When AlAsO4 (P3121) is measured, the volume is 13.68 Å³/atom (diffraction).
Task: estimate the r2SCAN+rVV10 result for AlAsO4 [P3_121].
Answer: V/N 13.3 A^3/atom

Task: estimate the r²SCAN result for SrCaSi2F12 [P2].
Answer: V/N 11.8 A^3/atom

Q: What does r2SCAN+U give for NiAs2O4 [P4_2/mbc]?
A: The V/N is 13.8 A^3/atom.

Task: estimate the r2SCAN+rVV10 result for Y2ScNi2Bi5 [Pm].
Answer: V/N 25.5 A^3/atom

In the lab, RhBi (P63/mmc) shows a volume of 20.55 Å³/atom (diffraction).
Task: estimate the r²SCAN result for NiAs-type RhBi.
Answer: V/N 21.0 A^3/atom

Q: What does r2SCAN+rVV10 give for Ti2RuO7 [P2_1/c]?
A: The V/N is 10.7 A^3/atom.

Task: estimate the r2SCAN+rVV10 result for Y2TaTe5 [P-1].
Answer: V/N 32.1 A^3/atom

Q: What does r²SCAN give for W7Ge3 [P4/mmm]?
A: The V/N is 15.4 A^3/atom.